{"compound": "La3ScO6", "space_group": "Amm2", "system": "(010) surface, 4.7 Å film", "method": "HSE", "remark": "doubtful: the cell's symmetry or starting geometry may have kept it from a lower structure", "IP [eV]": 4.6}
{"compound": "fergusonite LaNbO4", "space_group": "C2/c", "system": "Cd substituting for Nb, 1 in 4", "method": "HSE", "calculated largest energy gap near the Fermi level [eV]": 2.644, "calculated energy gap between occupied and unoccupied states [eV]": 0.297, "net spin magnetisation per cell [μB]": 3, "largest single-site spin moment (m_max) [μB]": 0.659, "expt.": "undoped LaNbO4 (monoclinic fergusonite, C2/c): band gap = 4.35 eV (powder, UV-vis diffuse reflectance)"}
{"compound": "Bi2InS4Cl", "space_group": "C2/m", "system": "(010) facet, 5.8 Å thick layer", "method": "HSE", "surface formation energy [J m-2]": 0.5}
{"compound": "PtCuAl", "space_group": "P-3m1", "system": "(11-20) surface, 4.2 Å film", "method": "r²SCAN", "average distance from each atom to its closest neighbor [Å]": 2.517, "distance between the top and bottom atomic planes of the slab [Å]": 2.265, "minimum nearest-neighbour distance [Å]": 2.474}